DFT results

| formula | symmetry | system | functional | remark | result | experiment |
|---|---|---|---|---|---|---|
| MgZnO2 | R-3m | - | r2SCAN meta-GGA | - | formation enthalpy -2.27 eV/atom | - |
| KCuZrS₃ | Cmcm, orthorhombic | - | r2SCAN meta-GGA | - | calculated lowest direct bandgap 0.85 eV | optical gap 1.4 eV (at an unstated temperature, by diffuse reflectance, on a powder) |
| TiP₂(1 1 0) surface | I4/mcm, tetragonal | - | RPBE | - | energy of hydrogen adsorption with the revised Perdew–Burke–Ernzerhof (RPBE) functional -0.03 eV; *OH adsorption energy ΔE from RPBE -0.19 eV; H adsorption energy minus OH adsorption energy (RPBE) 0.16 eV | - |
| 6R-TaSe₂ | R3m, rhombohedral | - | optB86b-vdW | - | density 8.58 g/cm3; E_hull (compound itself excluded from the hull) 7 meV per atom; D(EF) 0.65 per eV per atom | TaSe2 (2H, P63/mmc): density 8.66 g/cm³ |
| YCl | R3̄m, rhombohedral | - | r2SCAN+rVV10 | - | formation enthalpy -1.82 eV/atom | - |
| BaLaAl₄ | P6/mmm, hexagonal | - | r2SCAN meta-GGA | - | calculated energy gap 0.00 eV | - |
| BaCrO₄(0 0 1) surface | I4̄2m, tetragonal | non-spin-polarized | r2SCAN+rVV10 | - | surface energy σ 0.47 J/m^2 | - |
| La₂InGe₂ | P4/mbm, tetragonal | - | r2SCAN+rVV10 | - | cell volume per atom 26.1 Å3/atom | - |
| LiBeN(1 0 3) surface | P4/nmm, tetragonal | - | r2SCAN meta-GGA | - | surface energy σ 1.17 J/m^2 | - |
| Li₄Mg₃O₅ | R3̄m, rhombohedral | - | BEEF-vdW | - | net magnetic moment μ 0.00 μ_B/atom | - |
| MgPd₂Tl(1 1 0) surface | Fm3̄m, cubic | - | r2SCAN+rVV10 | - | work function Φ 4.32 eV | - |
| Rb2HgF4 | I4/mmm | - | rev-vdW-DF2 | - | net magnetic moment μ 0.00 μ_B/atom | - |
| ScAl2N3 | Cmc21 | - | r2SCAN meta-GGA | - | cell volume per atom 11.5 Å3/atom | - |
| In₄P₃As/GaInAs₂ heterostructure with a cation-first interface and +0% strain in GaInAs₂ | - | - | DFT (PBEsol) | - | barrier layer strain (absolute value) 0.957 % | - |
| double perovskite Ba2ScTaO6 | Fm-3m | neutral O vacancy, O-rich | r2SCAN meta-GGA | - | defect formation enthalpy ΔHf 6.98 eV | - |
| Pr₂Pd₃Ge₅ | Ibam, orthorhombic | - | r2SCAN meta-GGA | 4f moments left out | net magnetic moment μ 0.00 μ_B/atom | - |